{"formula": "RuPd2NiGe2", "sg": "P-4m2", "case": "(001) surface, 13.0 Å film", "xc": "r2SCAN", "work function [eV]": 4.67}
{"formula": "(111)-oriented L12 TaCo3 surface", "sg": "No. 221", "case": "8.3 Å thick layer", "xc": "r2SCAN", "work function [eV]": 4.98}
{"formula": "(10-10)-oriented Re3Co surface", "sg": "No. 194", "case": "9.2 Å thick layer", "xc": "PBE", "work function [eV]": 4.68}
{"formula": "Al2Cu", "case": "(100) surface slab, approximately 9 Å thick, with Ir on the outermost Al sites", "xc": "PBE", "work function [eV]": 4.85}
{"formula": "(100)-oriented PtCu6 surface", "sg": "No. 12", "case": "8.6 Å thick layer", "xc": "PBEsol", "work function [eV]": 4.68}
{"formula": "W", "case": "(110) surface slab, approximately 9 Å thick, with Mo on the outermost W sites", "xc": "LDA", "work function [eV]": 4.90}
{"formula": "NiAs-type MnSb", "sg": "P63/mmc", "case": "(10-10) surface, 10.6 Å film", "xc": "PBE", "work function [eV]": 4.56}
{"formula": "(10-10)-oriented HfTa2C3 surface", "sg": "No. 164", "case": "8.3 Å thick layer", "xc": "PBEsol", "work function [eV]": 4.52}
{"formula": "MnAu2", "sg": "I4/mmm", "case": "(001) surface, 13.0 Å film", "xc": "PBEsol", "work function [eV]": 4.90}
{"formula": "(001)-oriented pyrite-type CuSe2 surface", "case": "9.0 Å thick layer", "xc": "LDA", "work function [eV]": 5.27}
{"formula": "tetrataenite (NiFe)", "case": "(101) surface plane, 8.2 Å thick layer", "xc": "PBEsol", "work function [eV]": 4.82}
{"formula": "SiS2", "case": "Ga substituting for Si in a sheet, 1 in 8", "xc": "PBE", "work function [eV]": 6.54}
{"formula": "PtNi2", "case": "(110) surface slab, around 8 Å thick, {100} surface in the parent cubic setting, substitutional Au on the outermost Pt sites", "xc": "PBEsol", "work function [eV]": 5.16}
{"formula": "Zr3C2", "sg": "R-3c", "case": "(0001) surface, 10.7 Å film", "xc": "PBE", "work function [eV]": 4.28}
{"formula": "(100)-oriented ordered CoGe0.5Si0.5 surface", "sg": "No. 4", "case": "9.0 Å thick layer", "xc": "PBE", "work function [eV]": 4.30}
{"formula": "(11-20)-oriented ZnAl surface", "sg": "No. 166", "case": "8.6 Å thick layer", "xc": "PBE", "work function [eV]": 4.00}
{"formula": "TiPdGe", "sg": "P-62m", "case": "(10-10) surface, 15.1 Å film", "xc": "PBEsol", "work function [eV]": 4.53}
{"formula": "(11-20)-oriented hexagonal MoP surface", "case": "8.0 Å thick layer", "xc": "PBE", "work function [eV]": 4.42}
{"formula": "(010)-oriented NaY2ScS4 surface", "sg": "No. 12", "case": "3.9 Å thick layer", "xc": "PBE", "work function [eV]": 2.57}
{"formula": "(001)-oriented NiSeS surface", "sg": "No. 14", "case": "8.6 Å thick layer", "xc": "PBE", "work function [eV]": 4.69}
{"formula": "(11-20)-oriented Ca2N surface", "sg": "No. 166", "case": "8.9 Å thick layer", "xc": "PBEsol", "work function [eV]": 2.36, "observed": "Ca2N (R-3m): work function = 3.5 eV (photoemission)"}
{"formula": "(100)-oriented BaZrGe2 surface", "sg": "No. 31", "case": "7.8 Å thick layer", "xc": "PBE", "work function [eV]": 2.78}
{"formula": "Th2SiGe", "sg": "Pmc21", "case": "(010) surface, 5.9 Å film", "xc": "PBEsol", "work function [eV]": 3.27}
{"formula": "(110)-oriented L10 FePd surface", "sg": "No. 123", "case": "9.4 Å thick layer", "xc": "r2SCAN", "work function [eV]": 4.51}
{"formula": "(110)-oriented ordered Ta0.5Nb0.5Ru surface", "sg": "No. 123", "case": "8.7 Å thick layer", "xc": "PBE", "work function [eV]": 4.64}
{"formula": "Ti2CSi", "sg": "Pmn21", "case": "(100) surface, 8.9 Å film", "xc": "PBEsol", "work function [eV]": 3.62}
{"formula": "(100)-oriented WSnO4 surface", "sg": "No. 65", "case": "10.2 Å thick layer", "xc": "RPBE", "work function [eV]": 4.86}
{"formula": "ZrN", "case": "(10-10) film, about 8 Å thick, with C for the outermost N", "xc": "PBEsol", "work function [eV]": 4.62}
{"formula": "Nb3SnSe8", "case": "2D sheet", "xc": "WC", "work function [eV]": 5.14}
{"formula": "TiFe", "case": "(110) surface slab, approximately 8 Å thick, with Os on the outermost Fe sites", "xc": "PBEsol", "work function [eV]": 4.91}
{"formula": "(110)-oriented B2 IrAl surface", "case": "14.8 Å thick layer", "xc": "PBEsol", "work function [eV]": 5.08}
{"formula": "Fe", "case": "(0001) surface slab, approximately 10 Å thick, with Ru on the outermost Fe sites", "xc": "PBEsol", "work function [eV]": 5.32}